InBr [Cmcm] | r2SCAN+rVV10 | mean atomic volume 31.1 A^3/atom; vs lab value: volume = 32.67 Å³/atom (diffraction)
ZnAl$_2$Te$_4$ [I$\bar{4}$2m] | r2SCAN+rVV10 | mean atomic volume 30.4 A^3/atom
TlSc$_3$N$_2$ [P6$_3$/mmc] | r2SCAN+rVV10 | mean atomic volume 15.1 A^3/atom
InSnO$_2$ [R$\bar{3}$m] | PBEsol | mean atomic volume 15.8 A^3/atom
Ba₂F₂₀RuZr₃ [P1] | r2SCAN | mean atomic volume 15.3 A^3/atom
V$_8$CN$_8$ [P$\bar{6}$m2], spin-restricted | r2SCAN | mean atomic volume 8.3 A^3/atom
Ag$_8$Hg$_{16}$In$_7$RuSe$_{32}$ [P1] | r2SCAN+rVV10 | mean atomic volume 27.9 A^3/atom
telluronevskite (Bi3TeSe2) [P-3m1] | rev-vdW-DF2 | mean atomic volume 31.6 A^3/atom